First-principles data

Ti2Ni3Rh3 in R-3m, #166 by PET-OMat-S (machine-learned potential) → elastic stiffness c44 97.10 GPa, νH 0.281, vL (polycrystal) 6.223 km/s, transverse wave speed cT in a polycrystalline solid 3.433 km/s, Debye characteristic temperature from elastic data 483.3 K
TiCoPtAl in I-4m2 by SevenNet-0 (machine-learned potential) → elastic stiffness c44 69.37 GPa, νH 0.382, vL (polycrystal) 4.955 km/s, transverse wave speed cT in a polycrystalline solid 2.166 km/s, Debye characteristic temperature from elastic data 303.7 K
MgZrCoRh in P-42m, #111 by MACE-MPA-0 (machine-learned potential) → elastic stiffness c44 59.53 GPa, νH 0.314, vL (polycrystal) 5.188 km/s, transverse wave speed cT in a polycrystalline solid 2.703 km/s, Debye characteristic temperature from elastic data 358.7 K
Sc4Ru2NiGa in R-3m, #166 by SevenNet-0 (machine-learned potential) → elastic stiffness c44 32.08 GPa, νH 0.386, vL (polycrystal) 5.092 km/s, transverse wave speed cT in a polycrystalline solid 2.191 km/s, Debye characteristic temperature from elastic data 287.6 K
ZrGe2O6 in P-31m, #162 by rigid-ion Morse (force field) → elastic stiffness c44 175.7 GPa, νH 0.262, vL (polycrystal) 8.914 km/s, transverse wave speed cT in a polycrystalline solid 5.062 km/s, Debye characteristic temperature from elastic data 766.5 K
CdSnCl6 in P312, #149 by MACE-MPA-0 (machine-learned potential) → elastic stiffness c44 8.53 GPa, νH 0.310, vL (polycrystal) 3.060 km/s, transverse wave speed cT in a polycrystalline solid 1.605 km/s, Debye characteristic temperature from elastic data 180.0 K
Rh3Pd2 in R-3m, #166 by SevenNet-l3i5 (machine-learned potential) → elastic stiffness c44 57.95 GPa, νH 0.343, vL (polycrystal) 5.063 km/s, transverse wave speed cT in a polycrystalline solid 2.473 km/s, Debye characteristic temperature from elastic data 337.1 K [observed: Pd0.4Rh0.6 (alloy, Fm-3m): Debye temperature = 397.5 K (calorimetric, Heat capacity at 1.4-4.2 K)]
SiSn in P63mc, #186 by MACE-MPA-0 (machine-learned potential) → elastic stiffness c44 24.08 GPa, νH 0.330, HV (empirical estimate) 3.968 GPa, vL (polycrystal) 4.820 km/s, transverse wave speed cT in a polycrystalline solid 2.427 km/s, Debye characteristic temperature from elastic data 269.0 K
MgCdTe2 in P-3m1, #164 by MACE-MPA-0 (machine-learned potential) → elastic stiffness c44 9.99 GPa, νH 0.370, vL (polycrystal) 3.397 km/s, transverse wave speed cT in a polycrystalline solid 1.542 km/s, Debye characteristic temperature from elastic data 170.7 K
Yb2PdAuSb2 in P-4m2, #115 by DFT (r2SCAN) → elastic stiffness c44 36.87 GPa, νH 0.309, vL (polycrystal) 3.494 km/s, transverse wave speed cT in a polycrystalline solid 1.837 km/s, Debye characteristic temperature from elastic data 210.6 K
SrGeTe2 in P4/mmm by PET-OMAD-S (machine-learned potential) → elastic stiffness c44 9.45 GPa, νH 0.257, vL (polycrystal) 3.422 km/s, transverse wave speed cT in a polycrystalline solid 1.956 km/s, Debye characteristic temperature from elastic data 205.0 K
CdSnSTe in P4/mmm, #123 by PET-MAD-S 1.6 (machine-learned potential) → elastic stiffness c44 20.97 GPa, νH 0.283, vL (polycrystal) 3.820 km/s, transverse wave speed cT in a polycrystalline solid 2.100 km/s, Debye characteristic temperature from elastic data 233.5 K
ScInAl2N4 in P4/mmm, #123 by PET-MAD-S 1.6 (machine-learned potential) → elastic stiffness c44 204.2 GPa, νH 0.202, vL (polycrystal) 8.953 km/s, transverse wave speed cT in a polycrystalline solid 5.470 km/s, Debye characteristic temperature from elastic data 826.2 K
La4Ni6Rh2SiGe7 in I-42m, #121 by SevenNet-0 (machine-learned potential) → elastic stiffness c44 38.73 GPa, νH 0.373, vL (polycrystal) 4.539 km/s, transverse wave speed cT in a polycrystalline solid 2.041 km/s, Debye characteristic temperature from elastic data 263.7 K
HgCdZn5O7 in R3m, #160 by MACE-MPA-0 (machine-learned potential) → elastic stiffness c44 17.76 GPa, νH 0.385, vL (polycrystal) 4.775 km/s, transverse wave speed cT in a polycrystalline solid 2.068 km/s, Debye characteristic temperature from elastic data 290.2 K
LiAgPbN2 in P-4m2, #115 by DFT (PBEsol) → elastic stiffness c44 28.73 GPa, νH 0.320, vL (polycrystal) 4.082 km/s, transverse wave speed cT in a polycrystalline solid 2.100 km/s, Debye characteristic temperature from elastic data 285.3 K
W2MoCo in R-3m by EAM (force field) → elastic stiffness c44 52.51 GPa, νH 0.360, vL (polycrystal) 4.178 km/s, transverse wave speed cT in a polycrystalline solid 1.956 km/s, Debye characteristic temperature from elastic data 260.7 K
Lu4FeZn3 in P4/mmm, #123 by PET-OMat-S (machine-learned potential) → elastic stiffness c44 36.44 GPa, νH 0.265, vL (polycrystal) 3.342 km/s, transverse wave speed cT in a polycrystalline solid 1.889 km/s, Debye characteristic temperature from elastic data 229.3 K
La3ScPt4 in P4/mmm, #123, keeping the Ca3ScPt4 lattice by SevenNet-0 (machine-learned potential) → elastic stiffness c44 28.85 GPa, νH 0.448, vL (polycrystal) 3.513 km/s, transverse wave speed cT in a polycrystalline solid 1.078 km/s, Debye characteristic temperature from elastic data 133.3 K
MgPtGa in I4mm by PET-OMat-S (machine-learned potential) → elastic stiffness c44 66.62 GPa, νH 0.355
CoPtNi2Al4 in P4mm, #99 by SevenNet-0 (machine-learned potential) → elastic stiffness c44 40.60 GPa, νH 0.419, vL (polycrystal) 5.124 km/s, transverse wave speed cT in a polycrystalline solid 1.912 km/s, Debye characteristic temperature from elastic data 277.4 K
Ru2CuAl4 in I4/mmm, #139 by PET-OMat-S (machine-learned potential) → elastic stiffness c44 84.50 GPa, νH 0.337
Sr2NaO2I in R-3m, #166, keeping the Sr2AgO2I lattice by SevenNet-l3i5 (machine-learned potential) → elastic stiffness c44 1.24 GPa, νH 0.422
Nb5W2 in R-3m, #166, keeping the V5W2 lattice by PET-MAD-S 1.6 (machine-learned potential) → elastic stiffness c44 110.1 GPa, νH 0.387, vL (polycrystal) 6.211 km/s, transverse wave speed cT in a polycrystalline solid 2.670 km/s, Debye characteristic temperature from elastic data 370.5 K